DFT results

r2SCAN predicts that CuAu₃ in Pm3̄m (uniaxial strain ε = +1% along [001]) has a lowest optical phonon at the zone centre (negative if imaginary) of 78.06 cm⁻¹.

PBE predicts that VTiO₄ in I4̄m2 (fixed TiNbO₄ cell) has a density of states within about 0.2 eV of the Fermi level of 0.621 states/eV per atom, a spin polarisation near the Fermi level of 99.48 % and a largest spin moment on one atom of 1.022 μB.

rigid-ion Morse (force field) predicts that ZnCa₅O₆ in P6̄m2 (ε_biax = -1.5% in the (0001) plane) has a volume of 15.6 Å³ per atom.

PBE predicts that Li₂HOI in Pnma ([100], [010] shear strain component = +1.8%) has a lowest optical phonon at the zone centre (negative if imaginary) of 29.99 cm⁻¹, a mean electronic relative permittivity of 2.766 and a long-wavelength refractive index (mean over directions) of 1.663.

PBE predicts that Heusler VCo₂Si (fixed Co₂FeSi cell) (remark: without LO-TO splitting) has a top optical phonon of 328 cm⁻¹.

GW (G0W0@PBE) predicts that GaLuO₃ in P3m1 (ε_biax = -1.2% in the (0001) plane) (remark: doubtful: the step to a band edge, which was taken from another method's bands, may not hold here) has a computed band gap of 0.17 eV.

LDA predicts that TiSnS₄ in P2/m has a density of states at the Fermi level of 0.183 states/eV per atom.

LDA predicts that MoZrO₅ in I4mm (at p = 4 GPa) has a computed smallest direct gap of 0.738 eV.

GFN1-xTB (tight binding) gives PbSi₅C₆ in P3m1 an elastic constant C13 of 77.83 GPa, an elastic constant C33 of 400.8 GPa and an elastic constant C44 of 96.30 GPa.

PBEsol gives NiAs-type titanium(II) sulfide (remark: without LO-TO splitting) a top optical phonon of 362 cm⁻¹.

LDA (VWN) gives NbPBr in P3m1 (fixed NbAsBr cell) a density of states within about 0.2 eV of the Fermi level of 1.029 states/eV per atom and a mean Fermi velocity of 2.519 10⁵ m/s.

EAM (force field) gives Mo₃Fe₅ in Im3̄m (ε_biax = +1.2% in the (111) plane) an energy relative to the unstrained cell of 4.433 meV/atom and a mean in-plane stress, positive in tension of 4.457 GPa.

MACE-MPA-0+D3(BJ) (machine-learned potential) predicts that magnesium germanium nitride in R3̄m has a volume of 9.6 Å³ per atom.

PBEsol predicts that Si₂GeSn in P4̄m2 (uniaxial strain ε = -3% along [001]) (remark: without LO-TO splitting) has a top optical phonon of 372 cm⁻¹.

PET-OMAD-S (machine-learned potential) predicts that WTeS6 in R-3 has a bulk modulus of 56 GPa.

LDA gives zinc-blende aluminium phosphide (fixed GaP cell) a mean electronic relative permittivity of 8.373, a long-wavelength refractive index (mean over directions) of 2.894 and a birefringence (extraordinary less ordinary index) of 0.000. Experiment gives unstrained AlP (F-43m) an electronic permittivity of 7.54 and a refractive index of 3.027.

PET-OMat-S (machine-learned potential) gives TiZrHf₂O₈ in Cm a volume of 13.7 Å³ per atom.

AM05 gives ditungsten boride in Pbcn an energy of formation of -0.10 eV per atom. Experiment gives W2B (tetragonal C16 CuAl2-type, I4/mcm) a formation enthalpy of -65.3 kJ/mol (298 K).

PET-OMat-S (machine-learned potential) predicts that SnCdPAs in R3m (uniaxial strain ε = -2.4% along [0001]) has a volume of 28.0 Å³ per atom.

PBE predicts that Ge₅SiC₂ in R3m has a volume of 17.6 Å³ per atom.

SevenNet-l3i5 (machine-learned potential) predicts that Hf₂ZrBa₃O₉ in P4/mmm has a shear modulus (Hill average) of 94.76 GPa, a Young's modulus (Hill average) of 236.1 GPa, a Poisson's ratio (Hill average) of 0.246, a longitudinal speed of sound in a polycrystal of 6.165 km/s, a transverse speed of sound in a polycrystal of 3.580 km/s and an elastic Debye temperature of 479.2 K.

PBEsol predicts that HfO2 in P42/nmc (+1.6% biaxial strain in the (001) plane) has a lattice constant a of 3.609 Å, a lattice constant c of 5.100 Å, a density of 10.52 g/cm³, a mean distance to the nearest neighbour of 2.073 Å, a shortest distance from Hf to its first shell of neighbours of 2.073 Å and a longest distance from Hf to its first shell of neighbours of 2.073 Å. When unstrained HfO2 (phase not stated) is measured, the density is 10.108 g/cm³ (X-ray diffraction).

PBEsol gives NbTaAl₂S₈ in C2 (ε_biax = +3% in the (001) plane) a volume of 25.6 Å³ per atom.

PBEsol gives AlGa₂P₂As in P3m1 (+2% [11̄00] uniaxial strain, lateral dimensions fixed) a mean distance to the nearest neighbour of 2.382 Å, a shortest distance from Ga to its first shell of neighbours of 2.364 Å and a longest distance from Ga to its first shell of neighbours of 2.458 Å.

r2SCAN gives Zn₅CdMg₂O₈ in Cm (ε_biax = +0.5% in the (001) plane) a longest distance from O to its first shell of neighbours of 2.204 Å and a strain normal to the (001) plane of -0.578 %.

LDA gives delta-tungsten mononitride a density of states within about 0.2 eV of the Fermi level of 0.482 states/eV per atom and a mean Fermi velocity of 7.378 10⁵ m/s.

PBEsol gives NaCl-type tin(II) selenide (remark: doubtful) a shear modulus (Hill average) of 32.75 GPa, a Young's modulus (Hill average) of 82.36 GPa, an elastic constant C44 of 18.71 GPa, a Poisson's ratio (Hill average) of 0.258, a longitudinal speed of sound in a polycrystal of 3.999 km/s and a transverse speed of sound in a polycrystal of 2.285 km/s. When SnSe (Pnma) is measured, the shear modulus is 9.7 GPa (ultrasonic pulse echo) and the transverse speed of sound is 1250 m/s (ultrasonic pulse echo). When SnSe (α, Pnma) is measured, the Young's modulus is 39 GPa, the Poisson's ratio is 0.22 and the longitudinal speed of sound is 2717 m/s, or 2.717 km/s.

PBEsol predicts that NiCo₂Fe₃ in P4/mmm (ε_biax = -3.6% in the (001) plane) has a lattice constant a of 2.746 Å, a lattice constant c of 8.829 Å, a density of 8.580 g/cm³, a mean distance to the nearest neighbour of 2.429 Å, a shortest distance from Co to its first shell of neighbours of 2.416 Å and a longest distance from Co to its first shell of neighbours of 2.978 Å.

LDA predicts that FeCrCN in P3m1 (ε_biax = -2.4% in the (0001) plane) has a density of states within about 0.2 eV of the Fermi level of 0.600 states/eV per atom, a mean Fermi velocity of 2.561 10⁵ m/s, a spin polarisation near the Fermi level of -23.50 % and a largest spin moment on one atom of 1.081 μB.

LDA gives In5GaN6 in Cm (-1.6% uniaxial strain along [001]) an energy relative to the unstrained cell of 1.854 meV/atom and a uniaxial stress, positive in tension of -2.366 GPa.

PBE predicts that CoFeMn₂ in Pmm2 (remark: doubtful) has a density of states within about 0.2 eV of the Fermi level of 1.164 states/eV per atom, a mean Fermi velocity of 2.700 10⁵ m/s, a shear modulus (Hill average) of 165.4 GPa, a Young's modulus (Hill average) of 417.1 GPa, a Poisson's ratio (Hill average) of 0.261 and a longitudinal speed of sound in a polycrystal of 7.560 km/s.

PBEsol gives lacunar spinel GaMo₄Se₈ (ε_biax = -2.4% in the (110) plane) a volume of 19.4 Å³ per atom. In the lab, unstrained GaMo4Se8 (F-43m) shows a volume of 20.17 Å³/atom (diffraction).